| formula | symmetry | system | method | remark | result | observed |
|---|---|---|---|---|---|---|
| GeSi9 | R3m | - | Tersoff (force field) | without LO-TO splitting | top optical phonon 530 cm-1 | - |
| CoP2O6 | P42/mnm | - | MACE-MPA-0 (machine-learned potential) | without LO-TO splitting | top optical phonon 852 cm-1 | - |
| MgSnZn2O4 | P-42m | +0.8% strain applied along the [001] axis | PBE+D3 | doubtful: it includes the strain energy of another functional's geometry | energy relative to the unstrained cell 0.126 meV/atom | - |
| TaV2MoCN3 | P3m1 | (0001)-plane biaxial strain: -1.2% | MACE-MPA-0 (machine-learned potential) | - | energy relative to the unstrained cell 5.555 meV/atom; mean in-plane stress, positive in tension -7.707 GPa | - |
| ordered Mg0.5Zn0.5O | P3m1 | -3% strain applied along the [11-20] axis | PBE | - | theoretical band gap 1.8 eV | Mg0.5Zn0.5O (alloy): band gap = 4.5 eV (film, metastable solid solution) |
| iron selenide (FeSe) | Cmme | at 2 GPa | LDA | - | volume 17 Å³/atom | FeSe (P4/nmm) at ambient pressure: volume = 19.66 Å³/atom (295 K, diffraction) |
| Hg3AsSe4I | P63mc | at 4.5 GPa | PBEsol | - | volume 25 Å³/atom | - |
| ordered W0.5Mo0.5N | P-3m1 | lattice fixed to that of TaMoN2 | PBE+SOC | - | density of states within about 0.2 eV of the Fermi level 0.472 states/eV per atom | - |
| tungsten trioxide (WO3) | Cmcm | -1% strain applied along the [100] axis | r2SCAN | without LO-TO splitting | top optical phonon 1008 cm-1 | - |
| rutile titanium dioxide | - | - | r2SCAN | - | energy of formation -3.4 eV/atom | formation enthalpy = -944 kJ/mol (rutile, 298 K) |
| AuCuSn8 | C222 | -3.6% biaxial strain in the (100) plane, other dimensions held | PBE | - | mean distance to the nearest neighbour 2.767 Å; shortest distance from Cu to its first shell of neighbours 2.725 Å; longest distance from Cu to its first shell of neighbours 2.804 Å | - |
| KMoS2 | P-1 | +1% uniaxial strain along [100] | PBEsol | - | lattice constant a 6.823 Å; lattice constant b 6.887 Å; lattice constant c 7.460 Å; density 4.328 g/cm³; mean distance to the nearest neighbour 2.545 Å; shortest distance from S to its first shell of neighbours 2.359 Å | - |